crystal & symmetry & case & expt. & theory & remark & result \\
\hline
WNi & P4/mmm & - & - & GGA-PBEsol & - & wavenumber of the lowest-lying optical phonon at the Brillouin zone centre (negative if imaginary) 174.6 cm⁻¹ \\
ordered Ge$_{1.5}$Si$_{1.5}$N$_{4}$ & P-6 & -0.5% uniaxial deformation along [0001] & - & GGA-PBEsol & without LO-TO splitting & highest Γ-point phonon frequency 980 cm⁻¹ \\
ordered Zr$_{0.75}$Ti$_{0.25}$O$_{2}$ & I-42m & +2% isotropic strain within the (001) plane & - & PET-OMat-S (machine-learned potential) & - & E$_{strain}$ 12.64 meV per atom; average of the two in-plane principal stresses (tension taken as positive) 8.704 GPa \\
TaV$_{4}$N$_{5}$ & R-3m & external pressure of 8 GPa & - & GGA-PBE & - & mean density of states in a window of roughly ±0.2 eV centred on E$_{F}$ 0.721 states/eV per atom \\
2H delafossite GaCuO$_{2}$ & - & external pressure of 3 GPa & GaCuO2 (Pna21) at ambient pressure: band gap = 1.47 eV (powder, diffuse reflectance absorption edge) & GGA-PBE & - & calculated minimum direct band gap 1.552 eV \\
Mg$_{2}$HfSnO$_{6}$ & P4/mmm & - & - & GGA-PBEsol & - & V/N 13 A^3/atom \\
trigonal tellurium & - & - & - & PET-MAD-S 1.6+D3(BJ) (machine-learned potential) & - & wavenumber of the lowest-lying optical phonon at the Brillouin zone centre (negative if imaginary) 86.98 cm⁻¹ \\
ZrVC$_{2}$ & R-3m & - & - & r²SCAN & - & wavenumber of the lowest-lying optical phonon at the Brillouin zone centre (negative if imaginary) 170.3 cm⁻¹ \\
Mn2Fe2Co & Cm & +3.6% biaxial strain in the (001) plane, other dimensions held & - & MEAM (force field) & - & E$_{strain}$ 31.59 meV per atom; average of the two in-plane principal stresses (tension taken as positive) 10.84 GPa \\
BaAs2 & P6/mmm & - & - & TPSS & doubtful & Fermi velocity averaged over the Fermi surface 4.021 10⁵ m/s \\
LuAlHfO$_{5}$ & Amm2 & - & - & HSE06@PBE & - & calculated minimum direct band gap 5.646 eV \\
CoNi3GeSi3 & Pm & - & - & WC & doubtful: it includes the strain energy of another functional's geometry & formation energy per atom -0.5 eV atom⁻¹ \\
ordered Sn$_{0.2}$Si$_{0.8}$C & P3m1 & - & - & GFN1-xTB (tight binding) & - & conduction-band effective mass 0.75 m0 \\
W6CdSnSe6 & P-6 & - & - & PET-OMat-S (machine-learned potential) & - & elastic constant C$_{44}$ 19.56 GPa \\
GeSi3 & R3m & at 1 GPa & Si0.75Ge0.25 (diamond-type random alloy, Fd-3m): highest zone-centre phonon = 502 cm⁻¹ (film, 300 K, Raman scattering) & GFN1-xTB (tight binding) & without LO-TO splitting & highest Γ-point phonon frequency 453 cm⁻¹ \\
antifluorite K2Se & Fm-3m & - & volume = 37.69 Å³/atom (diffraction) & GGA-PBE & - & V/N 39 A^3/atom \\